First-principles data

Calculations on ordered In0.5Ga0.5P [R3m, no. 160] (biaxially strained by +1% in the (0001) plane) with CHGNet 0.3.0+D3(BJ) (machine-learned potential) yield a volume per atom of 22.5 Å³ per atom. Calculations on Mo2SrBaO6 [P4/mmm, no. 123] (biaxially strained by -3.6% in the (001) plane) with DFT-PBEsol yield a volume per atom of 12.0 Å³ per atom. Calculations on rutile stannic oxide with DFT (LDA) (remark: without LO-TO splitting) yield a highest phonon wavenumber at q = 0 (without LO–TO splitting) of 755 cm-1. As measured, it has a highest zone-centre phonon of 776 cm⁻¹ (rutile, single crystal, B2g, Raman). Calculations on 2H-copper gallium oxide [P63/mmc, no. 194] (ε_biax = +1.6% in the (0001) plane, all other strains zero) with AM05 (remark: without LO-TO splitting) yield a highest phonon wavenumber at q = 0 (without LO–TO splitting) of 718 cm-1. Experiment gives unstrained CuGaO2 (rhombohedral delafossite, R-3m) a highest zone-centre phonon of 729 cm⁻¹ (Raman spectroscopy).